With optB88-vdW, we obtain for rhombohedral Hf$_2$CP (space group R-3m) an average volume per atom of 15 Å^3/atom.
Calculations on Nb (space group Im-3m) (at 3 GPa) with EAM (force field) yield an average volume per atom of 18 Å^3/atom. Experiment gives Nb (Im-3m) at ambient pressure a volume of 17.98 Å³/atom (diffraction).
With DFT (PBEsol), we obtain for zincblende aluminium antimonide (+1.5% uniaxial strain parallel to [111]) an average volume per atom of 29 Å^3/atom. Experimentally, unstrained AlSb (F-43m) has a volume of 28.86 Å³/atom (diffraction).
Calculations on GaAlP2 (space group P3m1) (at 4 GPa) with DFT (PBEsol) yield an average volume per atom of 19 Å^3/atom.
Calculations on tetragonal Nb$_4$CN$_2$ (space group I4/mmm) with PET-MAD-S 1.6 (machine-learned potential) yield an average volume per atom of 12 Å^3/atom.
With PET-OMAD-S (machine-learned potential), we obtain for Hf3ZrNi4Sn4 (space group P-43m) an average volume per atom of 18 Å^3/atom.
With PET-OMAD-S (machine-learned potential), we obtain for cubic ordered PbSe$_{0.75}$S$_{0.25}$ (space group Pm-3m) an average volume per atom of 28 Å^3/atom.
Calculations on cubic calcium dibromide (space group Fm-3m) with PBE+D3 yield an average volume per atom of 30 Å^3/atom. Measurements on CaBr2 (Pnnm) find a volume of 32.74 Å³/atom (diffraction).
Calculations on Mo (space group Im-3m) (at 2.5 GPa) with spline MEAM (force field) yield an average volume per atom of 16 Å^3/atom. Experiment gives Mo (Im-3m) at ambient pressure a volume of 15.59 Å³/atom (diffraction).
With DFT (PBEsol), we obtain for cubic Ga$_3$BAs$_4$ (space group P-43m) an average volume per atom of 20 Å^3/atom.
Calculations on cubic AgNb$_3$ (space group Pm-3m) with r2SCAN meta-GGA yield an average volume per atom of 18 Å^3/atom.
Calculations on rhombohedral magnesium germanium nitride (space group R-3m) (+1.6% uniaxial strain parallel to [0001]) with DFT (PBEsol) yield an average volume per atom of 10 Å^3/atom.
Calculations on L1₁-ordered CuPt with AM05 yield an average volume per atom of 13 Å^3/atom.
Calculations on cubic BAs (space group F-43m) (-1.6% biaxial strain in the (111) plane) with BLYP yield an average volume per atom of 14 Å^3/atom. In experiments on unstrained BAs (F-43m), the volume is 13.63 Å³/atom (diffraction).
Calculations on tetragonal TiSiC$_2$ (space group P-4m2) ((110)-plane biaxial strain: -1%) with MACE-MPA-0 (machine-learned potential) yield an average volume per atom of 12 Å^3/atom.
Calculations on cubic Rh$_3$YC (space group Pm-3m) with DFT-LDA yield an average volume per atom of 14 Å^3/atom.